At the HSE level, a nanosheet of GaTe (+1.6% equibiaxial in-plane strain) shows an EA of 3.8 eV. At the GGA-PBEsol level, TiO$_{2}$ [P3$_{2}$21, no. 154] shows a C$_{33}$ of 72.99 GPa, a C$_{44}$ of 8.00 GPa, a Poisson's ratio (Hill) of 0.380, an isotropic aggregate V$_{P}$ of 5.475 km s⁻¹, a polycrystalline shear wave velocity of 2.409 km s⁻¹ and a θ$_{D}$^el of 300.2 K. When TiO2 (P42/mnm) is measured, the longitudinal speed of sound is 9.26 km/s (Voigt-Reuss-Hill average of measured elastic constants). When TiO2 (rutile, P42/mnm) is measured, the Poisson's ratio is 0.27, the transverse speed of sound is 5.137 km/s (single crystal, 298 K, Hill average from single-crystal constants, ultrasonic pulse) and the Debye temperature is 781 K (from elastic constants, averaged acoustic velocities). At the WC level, HfTaNbN$_{3}$ [P2$_{1}$/m, no. 11] (uniaxial strain ∥ [100]: -2.4%) shows a density of states within about 0.4 eV of the Fermi energy of 0.307 states/eV per atom. According to GGA-PBEsol, GaAlO3 [R32] (-3.6% biaxial strain in the (11-20) plane, other dimensions held) has a calculated min. direct gap of 4.818 eV. Experiment gives GaAlO3 (alloy, R-3c) a band gap of 6.45 eV (film, XPS energy-loss onset). According to GGA-PBEsol, VGe$_{3}$ [Pm$\bar{3}$n, no. 223] has a density of states within about 0.2 eV of the Fermi energy of 0.574 states/eV per atom, a spin polarisation in the vicinity of the Fermi level of -37.06 % and a largest atomic spin magnetic moment of 1.357 μB. At the MACE-MPA-0 (machine-learned potential) level, Co$_{6}$SnGeSi [P$\bar{6}$, no. 174] shows a formation energy of -0.1 eV/atom. At the PET-MAD-S 1.6 (machine-learned potential) level, HfZrNbN3 [I4mm] shows a formation energy of -1.7 eV/atom. At the GGA-PBE level, Cr2MnFe [P4/mmm] (remark: doubtful) shows a density of states within about 0.2 eV of the Fermi energy of 1.212 states/eV per atom, a Fermi-surface average of v$_{F}$ of 2.193 10⁵ m/s, a spin polarisation in the vicinity of the Fermi level of 47.72 % and a largest atomic spin magnetic moment of 1.443 μB. At the GGA-PBE level, a sheet of HfTaSe2Te2 (on the lattice of HfVSe2Te2) (remark: doubtful) shows a work function Φ of 4.7 eV. According to GGA-PBEsol, cubic CsSnBr$_{3}$ (+2.4% biaxial (111) strain at constant perpendicular cell length) has a m$_{h}$* (harmonic average over directions) of 0.048 m₀ and an average in-plane stress (tensile positive) of 1.027 GPa. According to GGA-PBEsol, cubic BSb has a CBM effective mass of 0.31 m₀. According to GGA-PBE, HfZrTi$_{2}$O$_{8}$ [C222, no. 21] (uniaxial strain ∥ [001]: -0.8%) (remark: doubtful) has a CBM effective mass of 0.75 m₀. According to GGA-PBE, rock-salt MgS (sheared by +3.6% between the [001] and [110] axes) (remark: without LO-TO splitting) has a highest-frequency Γ mode without LO–TO splitting of 224 cm-1. As measured, unstrained MgS (Fm-3m) has a highest zone-centre phonon of 240 cm⁻¹ (infrared spectroscopy). According to DFT-LDA, ordered Si$_{0.5}$Sn$_{0.5}$ [P3m1, no. 156] (biaxially strained by -1.5% in the (0001) plane) has a m$_{h}$* (harmonic average over directions) of 0.155 m₀, a ΔE vs. the undeformed cell of 5.968 meV per atom and an average in-plane stress (tensile positive) of -2.533 GPa. According to GGA-PBEsol, Cd$_{3}$Hg$_{3}$Zn$_{2}$Se$_{8}$ [Cmm2, no. 35] (biaxially strained by +0.8% in the (001) plane) has a calculated E$_{gap}$ of 0.0 eV. According to PET-OMat-S+D3(BJ) (machine-learned potential), ordered Ga$_{0.5}$Al$_{0.5}$N [P3m1, no. 156] has a formation energy of -1.1 eV/atom. According to PET-OMat-S (machine-learned potential), Bi2RuFeO6 [R3] (+6.75% shear strain between [1-100] and [0001]) has a ΔE vs. the undeformed cell of 6.857 meV per atom and a shear stress of 2.498 GPa. At the GGA-PBEsol level, Sn2Cu5Te7 [C2] (-3% uniaxial strain along [001]) shows a density of states within about 0.4 eV of the Fermi energy of 0.266 states/eV per atom, a ΔE vs. the undeformed cell of 3.038 meV per atom and a stress along the uniaxial loading direction (positive for tension) of -1.201 GPa. At the GGA-PBEsol level, Ti2PtNiSi2 [P21/m] shows a density of states within about 0.4 eV of the Fermi energy of 0.514 states/eV per atom. According to rSCAN, LiAu3 [I4/mmm] has a density of states within about 0.2 eV of the Fermi energy of 0.221 states/eV per atom and a Fermi-surface average of v$_{F}$ of 11.45 10⁵ m/s. At the GGA-PBEsol level, PbGe [I-4m2] shows a density of states within about 0.2 eV of the Fermi energy of 0.547 states/eV per atom and a Fermi-surface average of v$_{F}$ of 11.27 10⁵ m/s. According to PET-OMAD-S (machine-learned potential), VMo2CrN4 [P-6m2] (+5.4% shear strain between [11-20] and [0001]) has a ΔE vs. the undeformed cell of 20.11 meV per atom and a shear stress of 13.18 GPa. According to r²SCAN, ordered Mg$_{0.25}$Zn$_{0.75}$O [R$\bar{3}$m, no. 166] has a volume of 10 Å³ per atom. At the WC level, Ni$_{3}$Pd [Cmmm, no. 65] (under 16 GPa pressure) shows a net magnetization of 0.5 Bohr magnetons per atom. Experimentally, Ni0.75Pd0.25 (alloy, Fm-3m) at ambient pressure has a saturation moment per atom of 0.59 μB.